Calculated properties

Crystal  Space group  System  experiment  Functional  Remark  Result
rock-salt InN  Fm-3m  -0.75% uniaxial strain along [001]  -  MACE-MPA-0 (machine-learned potential)  -  strain energy per atom 0.476 meV per atom; uniaxial stress σ (positive in tension) -1.581 GPa
hexagonal CdTe  -  -  CdTe (cubic, F-43m): Debye temperature = 160 K; CdTe (zincblende, F-43m): Poisson's ratio = 0.41, longitudinal speed of sound = 3.35 km/s, transverse speed of sound = 1.7 km/s (300 K)  PBEsol  -  elastic stiffness c33 71.50 GPa; elastic stiffness c44 11.80 GPa; Hill-averaged Poisson ratio 0.352; polycrystalline longitudinal sound velocity 3.219 km s⁻¹; polycrystalline transverse sound velocity 1.540 km s⁻¹; Debye temperature derived from elastic moduli 158.8 K
WRe3Se2Te6  P3m1  -  -  rev-vdW-DF2  -  magnetization M 0.05 μB/atom
NaAs  P212121  -  -  PBEsol  -  Debye temperature derived from elastic moduli 195.7 K
FeCoNi  I4mm  -  FeCoNi (alloy, Fm-3m): shear modulus = 65 GPa (isotropic average from single-crystal sound velocities), Young's modulus = 174 GPa (isotropic average from single-crystal sound velocities)  MEAM (force field)  -  Voigt–Reuss–Hill shear modulus 70.22 GPa; E_Hill 187.9 GPa; elastic stiffness c11 345.6 GPa; elastic stiffness c12 85.07 GPa; elastic stiffness c13 148.2 GPa; elastic stiffness c33 284.9 GPa
ordered Zr0.5Ti0.5Ge  R-3m  uniaxial strain ε = -1.6% along [0001]  -  PBE  doubtful  mean Fermi speed 3.985 10⁵ m/s
cesium calcium hydride CsCaH3  Pm-3m  +2% biaxial strain parallel to (111), zero out-of-plane strain  -  GW (G0W0@PBE)  -  calculated Eg (direct) 5.397 eV
Ba2ZrPbO6  I4/m  +0.8% biaxial strain in the (001) plane  -  HSE06@PBE  -  calculated electronic band gap 3.80 eV